First-principles data

compound & symmetry & case & measured & functional & remark & theoretical electronic band gap [eV] \\
\hline
orthorhombic Ti3ZrNb2GeSi2 & No. 38 & - & - & HSE06 & - & 0.00 \\
hexagonal HoNi3B2 & No. 191 & - & - & PBEsol+SOC & not the ground state & 0.00 \\
orthorhombic CsYHgSe3 & No. 63 & +1.5% uniaxial strain along [010], other dimensions held & unstrained CsYHgSe3 (orthorhombic, Cmcm): band gap = 2.54 eV (single crystal, (001) face, measured on (001) crystal face) & HSE06 & - & 2.34 \\
tetragonal Rb4HfO4 & No. 121 & - & - & PBEsol & - & 2.25 \\
rhombohedral MgCdSSe & No. 160 & - & - & HSE06 & - & 2.19 \\
orthorhombic Ca3SiO & No. 74 & -3% biaxial strain in the (010) plane & unstrained Ca3SiO (Imma): band gap = 0.87 eV (powder, diffuse reflectance) & HSE06 & - & 0.29 \\
orthorhombic HfZr2Pd4Ge2Si2 & No. 71 & - & - & HSEsol & - & 0.00 \\
Ba2CaAs2 & Cmc21 & - & - & HSE06 & - & 1.63 \\